First-principles data

Y2Pt2Pb in P4/mbm by DFT (r2SCAN) => V/N 22 Å³/atom
Pa2USb2N3 in P4/nmm by DFT (r2SCAN) => V/N 20 Å³/atom
CaBe2N2 in P-3m1 by hybrid DFT (HSE06) => V/N 9 Å³/atom; vs experimental value: CaBe2N2 (I4/mcm): volume 10.64 Å³/atom (diffraction)
LiIrF4 in I-42m by r2SCAN+U => V/N 11 Å³/atom
Cu3VTe2Se2 in Cmm2 by DFT (r2SCAN) => V/N 24 Å³/atom
WMoSi4 in Cccm by DFT (r2SCAN) => V/N 13 Å³/atom
LiBe6H13 in C2/c by DFT (r2SCAN) => V/N 8 Å³/atom
Na2Zn3O4 in C2/m by DFT (r2SCAN) => V/N 12 Å³/atom
Mn3F8 in P-1 by r2SCAN+U => V/N 13 Å³/atom
PbFe2F6 in C2/c by r2SCAN+U => V/N 14 Å³/atom
CaEu4Br4F6 in I4mm by DFT (r2SCAN) => V/N 20 Å³/atom
Cu2MgI4 in I-42m by r2SCAN+rVV10 => V/N 32 Å³/atom
lead hexafluorosilicate in I-4 by DFT (PBE) => V/N 16 Å³/atom
Zr6Co2Cu in I4/mcm by DFT (PBE) => V/N 19 Å³/atom
LiYCoGa5 in P4/nmm by DFT (r2SCAN) => V/N 16 Å³/atom
CuTeCl in P1 by DFT (r2SCAN) => V/N 31 Å³/atom
Li2MnI4 in I-42m by r2SCAN+rVV10 => V/N 35 Å³/atom
V3Ni4Sb4 in P-43m by r2SCAN+rVV10 => V/N 18 Å³/atom
SrSc2Ac2O7 in I4/mmm by DFT (PBE) => V/N 15 Å³/atom
SmZnGe in P6_3/mmc by DFT (PBE) => V/N 21 Å³/atom
LiGd2Al in Fm-3m by DFT (r2SCAN) => V/N 25 Å³/atom
RbPbLuF6 in P-6 by DFT (r2SCAN) => V/N 15 Å³/atom
Sr2NbMoO6 in I4/m by HSE06+D3 => V/N 13 Å³/atom
CsInSe2 in Immm by r2SCANh => V/N 39 Å³/atom
CsNiO2 in I4/mcm by DFT (r2SCAN) => V/N 17 Å³/atom
LaSbTe in I4/mmm by DFT (PBE) => V/N 32 Å³/atom
Rb3Y2Ta3O12 in Cm by DFT (r2SCAN) => V/N 14 Å³/atom
SrLaRuO4 in I4mm by DFT (r2SCAN) => V/N 14 Å³/atom
ferric molybdate in Pm by PBE+U => V/N 21 Å³/atom
Rb17Gd5O16 in P2_1/m by DFT (r2SCAN) => V/N 25 Å³/atom
Cr3Si-type trimolybdenum silicide by DFT (r2SCAN) => V/N 15 Å³/atom; vs experimental value: volume 14.58 Å³/atom (diffraction)
WTcCl6 in C2/m by r2SCAN+U+rVV10 => V/N 23 Å³/atom